Calculated properties

formula & space group & case & functional & calculated energy band gap [eV] & experiment \\
\hline
Ge2N2O & Cmc21 & - & PBE0@PBE & 4.8 & - \\
In$_4$Al$_4$P$_4$SbAs$_3$ & Cm & - & B3LYP & 1.8 & - \\
SnO$_2$ & P4$_2$/nmc & (100) facet, 14.4 Å film & HSE06 & 1.7 & bulk SnO2 (P42/mnm): band gap = 3.6 eV (300 K, optical) \\
InP & - & (110) thin film, about 8 Å thick, with Y for the outermost In & HSE06 & 1.1 & - \\